Calculated properties

We ran DFT (PBEsol) on MgZnSnO4 [Imma] (+0.8% biaxial strain in the (001) plane) and found that its V/N is 11.5 Å^3/atom.
When trigonal Mn1 Ni1 P2 [P3̄m1, #164] is calculated with DFT (PBEsol), the V/N is 12.2 Å^3/atom.
We ran DFT (PBE) on PtNi3Si4 [Amm2] and found that its V/N is 12.6 Å^3/atom.
We ran revTPSS on cubic Co2 Ta1 [Fd3̄m, #227] and found that its V/N is 12.2 Å^3/atom. When Co2 Ta1 (Fd-3m) is measured, the volume is 12.59 Å³/atom (diffraction).
We ran r2SCAN+SOC on MgCu2-type SrAl2 [Fd-3m] and found that its V/N is 23.5 Å^3/atom.
When beta-K₂Hg₃Ge₂S₈ (-1.5% uniaxial strain along [100]) is calculated with CHGNet 0.3.0 (machine-learned potential), the V/N is 27.9 Å^3/atom. In the lab, unstrained K2Hg3Ge2S8 (C2) shows a volume of 25.76 Å³/atom (293 K, diffraction).
We ran PET-OMat-S (machine-learned potential) on tetragonal Hf1 Nb1 Ru4 Si4 [P4/mmm, #123] and found that its V/N is 15.3 Å^3/atom.
We ran DFT (PBE) on tetragonal Cl6 Li1 Rb1 Sr2 [P4/mmm, #123] (at 3 GPa) and found that its V/N is 32.6 Å^3/atom.
When tetragonal F2 Hf1 N2 Zr1 [P4̄m2, #115] (+3% uniaxial strain along [110]) is calculated with DFT (PBEsol), the V/N is 11.4 Å^3/atom.
When tetragonal Cd1 Te5 Zn4 [I4̄m2, #119] (+0.5% biaxial strain in the (001) plane) is calculated with DFT (PBE), the V/N is 30.9 Å^3/atom.
When tetragonal Fe6 Ge1 Si1 [P4/mmm, #123] is calculated with DFT (PBE), the V/N is 11.8 Å^3/atom.
We ran r2SCAN+rVV10 on monoclinic Hf1 S1 Se1 [P2₁/m, #11] and found that its V/N is 23.9 Å^3/atom.